Simulation summary

According to AM05, Ga4 S7 Sn1 [Pc] has a lattice parameter a of 7.287 Å, a length of lattice vector b of 6.423 Å, a c of 12.518 Å and a beta of 106.22 degrees. Experiment gives Ga4 S7 Sn1 (Pc) a = 7.269, b = 6.361, c = 12.408 Å (293 K, X-ray diffraction, on the paper's own axes).